First-principles data

orthorhombic La$_{2}$Ni$_{2}$Ge(011) surface (Immm, No. 71), spin polarization neglected
functional: DFT-r2SCAN
work function: 2.26 eV

VCrGeC (P-3m1)
functional: DFT-r2SCAN
modulus of rigidity (G): 102 GPa
E-modulus: 255 GPa

Ruddlesden-Popper Sr3Mo2O7 (I4/mmm)
functional: DFT-r2SCAN
maximum atomic magnetic moment μ$_{max}$: 0.82 μB
saturation magnetisation μ_0M_s: 0.00 T
Fermi-level spin polarization magnitude: 0.00 %
energy gain of the FM state over the most stable alternative spin configuration: -135 meV per magnetic atom

monoclinic Zr$_{2}$S$_{3}$ (P2$_{1}$/m, No. 11)
functional: DFT-r2SCAN
net magnetic moment μ: 0.00 Bohr magnetons per atom

hexagonal MnRuAs (P$\bar{6}$2m, No. 189)
functional: DFT-r2SCAN
calculated band-gap energy: 0.00 eV

monoclinic SeI$_{3}$ (C2/m, No. 12)
functional: optB86b-vdW
volume per atom: 39.7 Å3/atom

monoclinic CaNiAs$_{2}$ (P2$_{1}$/m, No. 11)
functional: DFT-r2SCAN
volume per atom: 19.4 Å3/atom

cubic Lu$_{2}$Mn$_{2}$O$_{7}$ (Fd$\bar{3}$m, No. 227)
functional: DFT-r2SCAN
volumetric mass density: 8.08 g/cm3
energy above the convex hull of competing phases: -81 meV per atom
atomization energy per atom: 6.11 eV per atom

ThCr2Si2-type ScCo$_{2}$Si$_{2}$
functional: DFT-r2SCAN
modulus of rigidity (G): 105 GPa
E-modulus: 263 GPa

tetragonal La$_{16}$Ni$_{8}$O$_{33}$ (I$\bar{4}$, No. 82)
functional: DFT-r2SCAN
net magnetic moment μ: 0.00 Bohr magnetons per atom

sulvanite-type copper vanadium telluride(311) surface (P$\bar{4}$3m, No. 215)
functional: r²SCAN+rVV10
remark: may be polar
surface formation energy: 0.69 J/m²

CdP2 (Pna21)
functional: a photovoltaic cell's simulation (drift-diffusion, with HSE06's gap and AMSET on r²SCAN's bands)
η$_{cell}$ under solar irradiation: 7.5 %
fill factor under solar illumination: 85 %
I$_{sc}$ per watt of incident sunlight: 67 mA/W
Voc (solar illumination): 1.34 V

orthorhombic Mn$_{2}$Co$_{3}$Al (Cmmm, No. 65), j: 0.38, double counting: fixed, bands: r2scan, kelvin: 600
functional: r²SCAN+DMFT at 600 K with J = 0.38 eV and a fixed double counting, paramagnetic
charge gap of the paramagnetic DMFT solution: 0.0 eV
largest screened local moment along one axis from paramagnetic DMFT: 0.90 μB
maximum DMFT instantaneous local moment √⟨m_z²⟩: 1.98 μB

hexagonal Zn$_{2}$Co$_{3}$O$_{8}$ (P6$_{3}$mc, No. 186)
functional: DFT-r2SCAN
volume per atom: 9.8 Å3/atom

tetragonal Ta$_{5}$Mn$_{4}$Ru (P4/mmm, No. 123)
functional: r²SCAN+DMFT at 600 K with a fixed double counting, paramagnetic
charge gap of the paramagnetic DMFT solution: 0.0 eV
ratio of the DMFT effective mass to the band mass: 1.09
Sommerfeld constant per formula unit calculated within DMFT: 8.2 mJ/(mol K²)
maximum DMFT instantaneous local moment √⟨m_z²⟩: 1.64 μB
largest screened local moment along one axis from paramagnetic DMFT: 0.09 μB

CrB-type tantalum monoboride
functional: DFT-r2SCAN
bulk modulus K: 301 GPa
experiment: bulk modulus 302 GPa (compression measurement)

tetragonal SmRh$_{2}$Ge$_{2}$(103) surface (I4/mmm, No. 139)
functional: DFT-r2SCAN
surface formation energy: 1.33 J/m²

orthorhombic LuMnSi (Pnma, No. 62)
functional: PBEsol+DMFT at 600 K with a fixed double counting
magnetic-ion PDOS normalized to the total DOS at the poorer DMFT gap edge (0 when the gap is absent or determined by a wide band): 0.00 %

monoclinic CoC$_{4}$H$_{2}$O$_{4}$·3H$_{2}$O (Cc, No. 9)
functional: r²SCAN+rVV10
volume per atom: 8.7 Å3/atom

NaVO2 (R-3m)
functional: DFT-r2SCAN
enthalpy of formation: -2.40 eV per atom

WC-type vanadium nitride
functional: DFT-r2SCAN
calculated band-gap energy: 0.00 eV
experiment: VN (NaCl type, Fm-3m): band gap 0 eV (a metal, no gap)

tetragonal SmRhGe$_{3}$ (I4mm, No. 107)
functional: DFT-r2SCAN
volumetric mass density: 8.17 g/cm3
energy above the convex hull of competing phases: 12 meV per atom
N(E$_{F}$): 0.28 per eV per atom

Na2CaI4 (Cmmm)
functional: r²SCAN+rVV10
volumetric mass density: 3.84 g/cm3
energy above the convex hull of competing phases: 2 meV per atom
atomization energy per atom: 3.10 eV per atom

Na2CuP (Cmcm)
functional: r²SCAN+rVV10
modulus of rigidity (G): 24 GPa
E-modulus: 60 GPa

tetragonal CaSn$_{3}$Te$_{4}$ (P4/mmm, No. 123)
functional: r²SCAN+rVV10
net magnetic moment μ: 0.00 Bohr magnetons per atom

defect chalcopyrite cadmium gallium telluride
functional: DFT-r2SCAN
calculated min. direct gap: 1.60 eV

Nb3Mn3C (Fd-3m), no spin
functional: DFT-r2SCAN
volumetric mass density: 8.23 g/cm3
atomization energy per atom: 5.33 eV per atom
N(E$_{F}$): 1.196 per eV per atom

rhombohedral Sr$_{5}$Cr$_{5}$O$_{14}$ (R$\bar{3}$m, No. 166)
functional: r²SCAN+U
maximum atomic magnetic moment μ$_{max}$: 2.30 μB
saturation magnetisation μ_0M_s: 0.00 T
Fermi-level spin polarization magnitude: 99 %
energy gain of the FM state over the most stable alternative spin configuration: -68 meV per magnetic atom

γ-TiAl (P4/mmm)
functional: r²SCAN+DMFT at 600 K with a fixed double counting, paramagnetic
charge gap of the paramagnetic DMFT solution: 0.0 eV
ratio of the DMFT effective mass to the band mass: 1.25
Sommerfeld constant per formula unit calculated within DMFT: 4.8 mJ/(mol K²)
maximum DMFT instantaneous local moment √⟨m_z²⟩: 1.63 μB
largest screened local moment along one axis from paramagnetic DMFT: 0.24 μB
experiment: TiAl (phase not stated): band gap 0 eV (metallic, no gap)

anilite (Cu$_{7}$S$_{4}$)
functional: r²SCAN+rVV10
net magnetic moment μ: 0.00 Bohr magnetons per atom

tetragonal Ba$_{2}$LaCu$_{2}$TaO$_{8}$(103) surface (P4/mmm, No. 123)
functional: DFT-r2SCAN
ionization potential: 4.90 eV

orthorhombic BaCo$_{5}$P$_{3}$ (Cmcm, No. 63)
functional: r²SCAN+DMFT at 600 K with a fixed double counting
magnetic-ion PDOS normalized to the total DOS at the poorer DMFT gap edge (0 when the gap is absent or determined by a wide band): 0.00 %